DFT results

Sb2STe2 in R3m, atomically thin sheet, 1 ML by SevenNet-l3i5+D3(BJ) (machine-learned potential) => formation energy -0.10 eV per atom
Ga2NAs in P-4m2, neutral native N interstitial, 32-atom supercell, elemental reference states by DFT (LDA) (remark: doubtful: it includes the strain energy of another functional's geometry) => formation energy 0.25 eV
(100)-oriented Sn2Ge3 surface in C2/m, 18.7 Å slab, dangling bonds saturated with H by DFT-PBEsol (remark: doubtful: it includes the strain energy of another functional's geometry) => surface energy relative to the bulk and H2 molecules 0.435 J/m²
BiSbSeTe2 in P2/m by r2SCAN+D3(BJ) => electron effective mass 0.10 electron masses
Si4GeC3 in P-43m by PET-MAD-S 1.6 (machine-learned potential) => bulk modulus 165 GPa
Ti2Ga2SnGe in P4mm by AM05 => density of states within about 0.4 eV of the Fermi level 0.582 states/eV per atom
ZrTiN2Cl2 in P2/m, atomically thin sheet, 1 ML by DFT (LDA) => ionization energy 7.08 eV
BaSrLaRuO6 in R3 by DFT (LDA) (remark: doubtful: it includes the strain energy of another functional's geometry) => energy of mixing from Ba2LaRuO6 and Sr2LaRuO6 in the R-3 structure 8.568 meV/atom
TiNiAl4 in Amm2, neutral Al-on-Ni antisite, 36-atom cell, from the pure elements by SevenNet-0 (machine-learned potential) => formation energy 0.63 eV
(100)-oriented hafnium titanate surface in I-4m2, film 3.9 angstroms in thickness by DFT-HSE06 => calculated smallest direct gap 5.681 eV
(11-20)-oriented zinc silicon phosphide surface in R3m, film 5.7 angstroms in thickness by DFT-PBE (remark: doubtful: it includes the strain energy of another functional's geometry) => surface energy 0.62 J/m²
Sc2Sb2Se4TeS, atomically thin sheet by DFT-HSE06 => calculated band gap 1.46 eV
Sn2S3Se in Cm, atomically thin sheet, 2-layer by r2SCAN+D3(BJ) (remark: doubtful) => electron affinity 5.10 eV
Sc3In2N5 in C2/m, C substituting for N (site 1 of 3), 20% C doping by DFT-r2SCAN => calculated widest gap near the Fermi level 1.103 eV, calculated gap between filled and empty levels 0.000 eV
(10-10)-oriented C14 HfAl2 surface, film 13.6 angstroms in thickness by MACE-MPA-0 (machine-learned potential) => surface energy 1.67 J/m²
cadmium tin arsenide in R-3m by DFT-PBEsol => volume 22.2 Å³ per atom
Sn3SSe5 in R3, atomically thin sheet, 1 ML by HSE06@PBE => calculated band gap 1.48 eV; vs lab value: bulk Sn3SSe5 (alloy, P-3m1): optical gap = 1.41 eV (300 K, piezoreflectance)
2H-tantalum disulfide in P63/mmc, atomically thin sheet, 3-layer by PBE+D3(BJ) => cleavage energy 0.55 J/m²
rock-salt AgCl in Fm-3m, (001) surface, 10.9 Å film by WC (remark: doubtful: it includes the strain energy of another functional's geometry) => surface energy 0.19 J/m²
Bi2SbAsSe3Te3 in Pm by HSE06+D3(BJ) (remark: doubtful: it includes the strain energy of another functional's geometry) => energy of mixing from Bi2Sb2Se3Te3 and Bi2As2Se3Te3 in the Cm structure 3.096 meV/atom
(101)-oriented dicobalt boride surface in I4/mcm, film 7.9 angstroms in thickness by DFT-PBEsol => surface energy 3.14 J/m²
TaNbW2S4Se4 in P-6m2 by PBE+D3(BJ) => volume 19.3 Å³ per atom
alumina in R-3, neutral vacant Al site (site 2 of 3), calculated in a cell of 40 atoms by DFT-r2SCAN => mean outward shift of the defect site's first shell of neighbours 0.112 Å, largest shift of a host atom 0.316 Å
Hf2ZrSe6 in C2/m, atomically thin sheet, 2-layer by PBE+D3(BJ) => ionization energy 5.45 eV
FeSe in P4/nmm, sheet, 3 layers by vdW-DF-C09 (remark: doubtful) => work function 4.45 eV; vs lab value: FeSe (P4/nmm): work function = 5.05 eV (on the (001) face, by laser photoemission, on a cleaved crystal)
(11-20)-oriented CaSrF4 surface in R-3m, film 7.9 angstroms in thickness by HSE06@PBE => calculated smallest direct gap 7.619 eV
Hf2ZrW2N5 in Imm2 by DFT-r2SCAN => calculated band gap 0.00 eV
(11-20)-oriented CuPt-ordered Ga2AsSb surface, film 6.4 angstroms in thickness by DFT-r2SCAN => electron affinity 4.64 eV
YSc2AlN4 in Cmmm by DFT (LDA) (remark: doubtful: the gap is so narrow that the bands may be crossed or inverted) => calculated band gap 0.14 eV
(100)-oriented TiWNi4 surface in C2/m, film 7.7 angstroms in thickness by DFT-PBEsol => mean distance to the nearest neighbour 2.493 Å, distance between the film's outermost nuclei 6.352 Å, shortest distance between two atoms 2.479 Å
SnSi7C8 in Pm, neutral vacant Si site (site 1 of 7), calculated in a cell of 32 atoms by HSE06@PBE => calculated widest gap near the Fermi level 0.929 eV, calculated gap between filled and empty levels 0.535 eV
Ge3STe2 in Cm by DFT-PBEsol => lattice constant a 7.202 Å, lattice constant b 4.042 Å, lattice constant c 9.785 Å